DFT results

PET-OMat-S+D3(BJ) (machine-learned potential) run on orthorhombic Cd3HgSe2Te2 in Amm2 finished: bulk modulus B0 = 43 GPa
SevenNet-l3i5 (machine-learned potential) run on rhombohedral NbV2B6 in R-3m finished: bulk modulus B0 = 295 GPa
PBEsol run on monoclinic AgIBr2 in C2/m finished: bulk modulus B0 = 23 GPa
LDA run on tetragonal CuAgO2 in I4122 finished: bulk modulus B0 = 158 GPa [lab value: CuAgO2 (C2/m): bulk modulus = 118.2 GPa (high-pressure X-ray powder diffraction to 36 GPa)]
MACE-MPA-0 (machine-learned potential) run on monoclinic La4Co2Zn3 in P2/m finished: bulk modulus B0 = 46 GPa
MACE-MPA-0 (machine-learned potential) run on monoclinic Mn4PSbAs2 in Cm finished: bulk modulus B0 = 48 GPa
PBEsol run on monoclinic MgHgSe2 in Cm finished: bulk modulus B0 = 49 GPa
PET-MAD-S 1.6 (machine-learned potential) run on orthorhombic Ca2Pt2Sn in Immm finished: bulk modulus B0 = 77 GPa
PET-OMat-S (machine-learned potential) run on Al5Ga3P4As4 in P1 finished: bulk modulus B0 = 80 GPa
PBEsol run on trigonal TiMn2O6 in P-31m (remark: not the ground state) finished: bulk modulus B0 = 242 GPa
PET-MAD-S 1.6 (machine-learned potential) run on orthorhombic ZrNbTaAu2 in Cmcm finished: bulk modulus B0 = 141 GPa
HSE06 run on monoclinic Ag2In2STe2Se in C2 finished: bulk modulus B0 = 43 GPa
HSE06 run on orthorhombic Sr2Au2Sb in Immm finished: bulk modulus B0 = 49 GPa
PBEsol run on monoclinic K2PbSeTe in P21/m finished: bulk modulus B0 = 14 GPa
PBEsol run on tetragonal InSn3Se4 in P4/mmm finished: bulk modulus B0 = 56 GPa
PBEsol run on orthorhombic SrTaNiAs2 in F222 finished: bulk modulus B0 = 80 GPa